Compound & Symmetry & Case & experimental value & Method & Remark & Result \\
\hline
orthorhombic magnesium boride (MgB$_{4}$) & Pnma & - & volume = 9.04 Å³/atom (diffraction) & r²SCAN+rVV10 & - & average volume per atom 8.8 A^3/atom \\
monoclinic Ba$_{2}$Ca$_{2}$H$_{5}$RbS$_{4}$Sr$_{2}$ & C2/m & - & - & r²SCAN+U ΔSCF, scaled to measurement & - & estimated energy of the first Ce³⁺ 4f–5d absorption band 2.34 eV \\
CoNiBe2 & Fm-3m & compare: elements & - & RPBE & - & GGA-RPBE energy gap 0.00 eV \\
tetragonal Ni-Os-Pt-Zn compound Ni$_{4}$OsPt$_{10}$Zn & P4/mmm & (101)-oriented surface & - & DFT-r2SCAN & on the Ni2OsPt5 side of (101), O next to Os, H to Pt & energy barrier for dissociating gaseous H$_{2}$O on the surface (r²SCAN) 0.03 eV; activation barrier E$_{a}$ for H$_{2}$O(ads) dissociation calculated with the r2SCAN functional 0.70 eV; r2SCAN TS energy for H$_{2}$O dissociation relative to the gas-phase molecule and clean surface 0.03 eV; DFT-r2SCAN energy of side-by-side H$_{2}$O dissociation products -0.50 eV \\
tetragonal AsBiO$_{4}$ & I4$_{1}$/amd & - & - & DFT-HSE06 & - & calculated bandgap energy 4.93 eV \\
trigonal AsHf$_{6}$Sc$_{3}$Te$_{23}$Ti$_{3}$ & P3 & - & - & DFT-r2SCAN & - & mass density 6.58 g/cm3; ΔE vs. competing phases 46 meV atom⁻¹; atomisation energy per atom 4.27 eV atom⁻¹; Fermi-level density of states 0.25 per eV per atom \\
CsNaS & P63/mmc & - & - & rev-vdW-DF2 & - & total magnetic moment per atom 0.00 μB/atom \\
Chevrel-phase Mo$_{6}$S$_{8}$Tm & - & - & - & DFT-r2SCAN & - & ΔE$_{f}$ -1.05 eV atom⁻¹ \\
hexagonal Ba-Pt-Au compound BaPt$_{2}$Au$_{3}$ & P6/mmm & (20$\bar{2}$1)-oriented surface & - & DFT-r2SCAN & - & surface energy σ 1.03 J m⁻² \\
cubic sodium mercury fluoride (Na$_{2}$HgF$_{4}$) & Fd$\bar{3}$m & - & - & r²SCAN+rVV10 & - & vertical energy gap from the conduction band edge to the next band up 2.27 eV; smallest separation ΔE$_{min}$ to the next band for near-edge hole states 0.00 eV; hole effective mass in the lightest direction 5.09 m₀; hole effective mass in the heaviest direction 5.09 m₀; splitting between the spin-up and spin-down valence band maxima 0.00 eV; energy separation between the highest and second-highest valence bands at the VBM k-point 0.00 eV \\
tetragonal La-Sc-Au-Bi compound La$_{4}$ScAu$_{2}$Bi & I4/mcm & - & - & r²SCAN+rVV10 & - & bulk elastic modulus 52 GPa \\
RbTaO3 & Pm-3m & - & - & HSEsol & - & total magnetic moment per atom 0.00 μB/atom \\
tetragonal rubidium lithium oxide (Rb$_{2}$Li$_{4}$O$_{3}$) & I4/mmm & - & - & G0W0 with spin-orbit coupling & - & calculated bandgap energy 3.99 eV \\
Ba2Sr2Ni8V7MoO32 & P1 & - & - & r²SCAN+U & - & mass density 4.94 g/cm3; ΔE vs. competing phases 72 meV atom⁻¹ \\
wolframite-type MgO$_{4}$W & - & - & - & r²SCANh & - & total magnetic moment per atom 0.00 μB/atom \\
monoclinic europium gallium oxide (Eu$_{3}$GaO) & P2$_{1}$/m & (021)-oriented surface & - & DFT-r2SCAN & - & E$_{vac}$ − E$_{F}$ 2.68 eV \\